How well do first-principles methods describe Sr2ZnGe2O7 melilite?

Band gap
- calculated, r2SCAN: 3.77 eV
- calculated, r²SCANh: 4.74 eV
- calculated, HSE06: 5.03 eV
- calculated, r²SCAN+rVV10: 3.67 eV
- calculated, HSE06 with spin-orbit coupling: 5.02 eV
- calculated, G0W0 from r²SCAN: 6.09 eV
- calculated, DD-r²SCANH with spin-orbit coupling: 6.79 eV
- calculated, an optimally tuned hybrid with spin-orbit coupling: 6.31 eV
- calculated, GW (G0W0 from r²SCAN): 6.07 eV
- lab: 4.31 eV (powder, 295 K, diffuse reflectance)

Static dielectric constant
- calculated, r2SCAN: 9.21
- lab: 8.51 (polycrystal, microwave dielectric measurement)

Volume
- calculated, r²SCAN+rVV10: 14.57 Å³/atom
- calculated, r²SCANh: 14.69 Å³/atom
- calculated, r2SCAN: 14.76 Å³/atom
- calculated, HSE06: 14.89 Å³/atom
- lab: 14.75 Å³/atom (diffraction)
- lab: 14.84 Å³/atom (diffraction)